First-principles data

Crystal & Symmetry & Case & Functional & Remark & Result & expt. \\
\hline
FeCr$_{2}$S$_{4}$ (iron chromium sulfide) & C2/m & at 3 GPa & PET-OMat-S (machine-learned potential) & - & mean atomic volume 14.0 A^3/atom & FeCr2S4 (Fd-3m) at ambient pressure: volume = 17.83 Å³/atom (diffraction) \\
CuNiO2 & C2/m & - & DFT-r2SCAN & - & density of states N(E) averaged over approximately E$_{F}$ ± 0.4 eV 0.427 states/eV per atom; near-E$_{F}$ spin polarization 93.17 %; maximum spin magnetic moment on a single atom 1.099 Bohr magnetons & - \\
Ta$_{2}$O$_{5}$ (tantalum oxide) & Cmmm & +2.4% shear strain between [100] and [010] & DFT (LDA) & - & theoretical smallest direct gap 2.783 eV & unstrained Ta2O5 (Amm2): band gap = 4.0 eV (powder, diffuse reflectance) \\
Rb3AuCl2 & Immm & - & SG4 & without LO-TO splitting & maximum zone-center phonon frequency (no LO-TO splitting) 116 1/cm & - \\